First-principles data

PBE0@PBE predicts that O$_{6}$PbSn$_{2}$Sr [I$\bar{4}$2m] has a calculated energy gap of 3.42 eV.
hybrid DFT (HSE06) gives PbFCl [P63/mmc] (+1% uniaxial strain along [0001]) a calculated energy gap of 4.59 eV. In experiments on unstrained PbFCl (P4/nmm), the optical gap is 4.59 eV (single crystal, transmission edge).